DFT results

* GeTiO3, sheet: SCAN ionisation energy 6.02 eV
* PtNiSi2 (010) surface (No. 26), film 17.6 angstroms in thickness: r²SCAN+SOC (remark: doubtful: it includes the strain energy of another functional's geometry) E_surf 2.22 J/m2
* SrBiS2F, neutral S vacancy defect (5-fold site) in a sheet, 20-site supercell: optB86b-vdW (remark: doubtful) electron work function 4.32 eV
* ordered Ga0.25In0.75Sb0.75As0.25 (No. 39): GGA-PBEsol mixing enthalpy with respect to Pmm2 GaIn3As4 and Pmm2 GaIn3Sb4 9.010 meV/atom
* ordered Cd0.5Zn0.5S0.125Te0.875 (No. 1), neutral Zn vacancy defect (site 2 of 4), 32-atom simulation cell, with respect to the elemental phases: GGA-PBE energy of formation 2.05 eV
* BaPbHf2O6 (No. 25), neutral Hf vacancy defect, 30-atom simulation cell, with respect to the elemental phases: SevenNet-0+D3(BJ) (machine-learned potential) energy of formation 14.55 eV
* Sc2GaAl3N6 (100) surface (No. 12), film 9.1 angstroms in thickness: GGA-PBE E_surf 2.26 J/m2
* SnGeSiN4 (No. 6), neutral Sn vacancy defect (site 1 of 2), 28-site supercell: r²SCANh calculated widest DOS gap near the Fermi level EF 0.344 eV, calculated HOMO-LUMO gap 0.283 eV, total magnetic moment per cell 4 Bohr magnetons, largest local magnetic moment (spin contribution) 0.790 Bohr magnetons
* Cu5NiAl2 (No. 224): r2SCAN meta-GGA calculated VBM–CBM gap 0.00 eV
* Cu (Fm-3m), (001) surface, 7.1 Å film: DFT-LDA electron work function 4.97 eV [experimental value: work function = 4.59 eV (fcc, single crystal, (001) face)]
* tetragonal WSi2 (I4/mmm), (001) surface, 15.6 Å film: GGA-PBE mean density of states in a window of roughly ±0.2 eV centred on EF 0.353 states/eV per atom
* TiMo (No. 65): DFT-LDA volume per atom 15.0 Å^3/atom
* Pb2CO3Br2 (P4/mbm), Se substituting for Br (13-fold site), 1 in 8: GGA-PBEsol largest local magnetic moment (spin contribution) 0.364 Bohr magnetons
* orthorhombic palladium monogermanide (001) surface, film 12.4 angstroms in thickness: GGA-PBEsol mean density of states in a window of roughly ±0.2 eV centred on EF 0.399 states/eV per atom
* InGa2As2Sb (No. 156), neutral Sb-on-In antisite defect, 24-atom simulation cell, with respect to the elemental phases: PBE+D3(BJ) (remark: doubtful: it includes the strain energy of another functional's geometry) energy of formation 1.82 eV
* WMoSTe3 (P3m1), Ta substituting for Mo, 1 in 4: GGA-PBE (remark: doubtful) total magnetic moment per cell 0.000 Bohr magnetons, largest local magnetic moment (spin contribution) 0.000 Bohr magnetons
* ZrS2, neutral S-on-Zr antisite in a sheet, under -0.75% of biaxial strain in its plane, 36-atom cell: r2SCAN meta-GGA (remark: doubtful) ionisation energy 6.76 eV
* ordered Ga0.2Al0.8As (010) surface (No. 8), film 8.0 angstroms in thickness: MACE-MPA-0 (machine-learned potential) E_surf 0.63 J/m2
* epsilon-indium monoselenide (No. 187), sheet, 1 monolayer: PET-OMAD-S+D3(BJ) (machine-learned potential) cleavage energy Ecl 0.50 J/m2
* ordered GaTe0.5Se0.5 (No. 156), neutral native Ga interstitial, 48-atom simulation cell, with respect to the elemental phases: optB88-vdW (remark: doubtful: it includes the strain energy of another functional's geometry) energy of formation 1.58 eV
* TiFeH2 (No. 65), Al atom occupying a Fe lattice site, doped with 12.5% aluminum: GGA-PBEsol (remark: doubtful) mean density of states in a window of roughly ±0.4 eV centred on EF 0.579 states/eV per atom, electron spin polarization in an energy window around EF 0.14 %, total magnetic moment per cell 1.414 Bohr magnetons, largest local magnetic moment (spin contribution) 0.935 Bohr magnetons
* alpha-quartz GeO2 (P3221): GGA-PBE volume per atom 14.4 Å^3/atom [experimental value: volume = 13.54 Å³/atom (298 K, diffraction)]
* Co (Fd-3m), Rh substituting for Co (16-fold site), 1 in 24: GGA-PBEsol a 6.422 angstrom, mean dopant-site bond length (CN = 16) 2.714 angstrom, per-atom volume change ΔV/V0 0.878 %
* ordered Sc0.25In0.375Al0.375N (No. 35), neutral In-on-Sc antisite defect (site 1 of 2), 32-atom simulation cell, with respect to the elemental phases: PET-OMat-S (machine-learned potential) energy of formation 3.21 eV